{"compound": "murdochite-type Mg6MnO8", "system": "uniaxially strained by -1% along [001]", "method": "BEEF-vdW", "volume [Å³/atom]": 10.1}
{"compound": "PtBiS", "space_group": "P213, No. 198", "method": "hybrid DFT (HSE06)", "volume [Å³/atom]": 21.0}
{"compound": "BaCuGa2", "space_group": "Cmcm, No. 63", "method": "DFT-PBEsol", "volume [Å³/atom]": 22.0}
{"compound": "Ru2B3", "space_group": "P63/mmc, No. 194", "system": "(11-20) biaxial strain, ε = +2%", "method": "DFT (r2SCAN)", "volume [Å³/atom]": 9.6, "experimental value": "unstrained Ru2B3 (P63/mmc): volume 9.36 Å³/atom (diffraction)"}
{"compound": "CrTi5MoN7", "space_group": "R3m, No. 160", "method": "PET-OMat-S (machine-learned potential)", "volume [Å³/atom]": 9.6}
{"compound": "V2Mn3Al", "space_group": "Cmmm, No. 65", "method": "PET-OMat-S (machine-learned potential)", "volume [Å³/atom]": 12.3}
{"compound": "BaCa3O4", "space_group": "Cmmm, No. 65", "system": "external pressure of 3 GPa", "method": "DFT (r2SCAN)", "volume [Å³/atom]": 15.3}
{"compound": "InPb2", "space_group": "I4/mmm, No. 139", "method": "hybrid DFT (HSE06)", "volume [Å³/atom]": 29.6}
{"compound": "C10H8Cl2F2N2Pt", "space_group": "P-1, No. 2", "system": "external pressure of 1 GPa", "method": "rVV10", "volume [Å³/atom]": 10.9, "experimental value": "C10H8Cl2F2N2Pt (P-1) at ambient pressure: volume 11.95 Å³/atom (150 K, diffraction)"}
{"compound": "WN", "space_group": "P63/mmc", "method": "DFT (r2SCAN)", "volume [Å³/atom]": 10.1, "experimental value": "WN (P-6m2): volume 10.23 Å³/atom (diffraction)"}
{"compound": "HfTa2W8", "space_group": "C2/m, No. 12", "method": "DFT-PBEsol", "volume [Å³/atom]": 16.3}
{"compound": "Al2SiO", "space_group": "I-42d", "method": "DFT (r2SCAN)", "volume [Å³/atom]": 15.4}
{"compound": "MnFe2Pt2Ni5", "space_group": "P4mm, No. 99", "system": "uniaxially strained by -2.4% along [001]", "method": "PET-OMat-S (machine-learned potential)", "volume [Å³/atom]": 12.3}
{"compound": "ZnSc2HfO6", "space_group": "P-6m2, No. 187", "method": "DFT (r2SCAN)", "volume [Å³/atom]": 12.2}
{"compound": "KGaTe2", "space_group": "I-42d, No. 122", "method": "AM05", "volume [Å³/atom]": 36.7}
{"compound": "Fr2AgCl6", "space_group": "Fm-3m, No. 225", "system": "external pressure of 4.5 GPa", "method": "DFT (r2SCAN)", "volume [Å³/atom]": 25.9}
{"compound": "TlPbGeO3F", "space_group": "P-6m2, No. 187", "method": "DFT (r2SCAN)", "volume [Å³/atom]": 19.8}
{"compound": "MgPt5Al4", "space_group": "P4/mmm, No. 123", "method": "DFT (r2SCAN)", "volume [Å³/atom]": 14.7}
{"compound": "Cd3Zn3SeTe5", "space_group": "P2/m", "system": "at 4.5 GPa", "method": "CHGNet 0.3.0 (machine-learned potential)", "volume [Å³/atom]": 23.9}
{"compound": "BiSbSeTe2", "space_group": "R3m", "method": "r²SCAN+D3(BJ)", "volume [Å³/atom]": 31.8}
{"compound": "C10H10Br2N2Pd", "space_group": "C2/m, No. 12", "system": "(100) biaxial strain, ε = -3%", "method": "rVV10", "volume [Å³/atom]": 11.8}
{"compound": "AuAgF6", "space_group": "P3, No. 143", "method": "SevenNet-l3i5+D3(BJ) (machine-learned potential)", "remark": "doubtful: it relaxed to a cell whose proportions differ from the given one's by over 8%", "volume [Å³/atom]": 15.2}
{"compound": "ZnScAlSe2Te2", "space_group": "C2", "method": "DFT (r2SCAN)", "volume [Å³/atom]": 29.7}
{"compound": "Au12Bi3Sb", "space_group": "Fmm2", "method": "DFT (r2SCAN)", "volume [Å³/atom]": 20.8}
{"compound": "GaAl5As6", "space_group": "Pmm2, No. 25", "system": "(001) biaxial strain, ε = -1.2%", "method": "PET-OMAD-S (machine-learned potential)", "volume [Å³/atom]": 22.6}
{"compound": "α-PbO2", "space_group": "Pbcn", "method": "PET-OMat-S (machine-learned potential)", "volume [Å³/atom]": 14.4, "experimental value": "volume 13.49 Å³/atom (diffraction)"}
{"compound": "TaAg", "space_group": "P4/mmm, No. 123", "method": "SevenNet-l3i5 (machine-learned potential)", "volume [Å³/atom]": 17.6}
{"compound": "Ba3FeSn2O9", "space_group": "P-3m1", "method": "DFT-PBEsol", "volume [Å³/atom]": 13.4}
{"compound": "In3Al2BP6", "space_group": "P3m1, No. 156", "method": "DFT-PBEsol", "volume [Å³/atom]": 21.4}
{"compound": "TiNbMo2O6", "space_group": "R3, No. 146", "system": "external pressure of 5 GPa", "method": "DFT-PBEsol", "remark": "doubtful", "volume [Å³/atom]": 10.4}
{"compound": "wurtzite ZnTe", "method": "Stillinger-Weber (force field)", "volume [Å³/atom]": 28.4, "experimental value": "volume 27.59 Å³/atom (diffraction)"}
{"compound": "NbAg4", "space_group": "I4/m, No. 87", "method": "DFT-PBEsol", "volume [Å³/atom]": 16.7}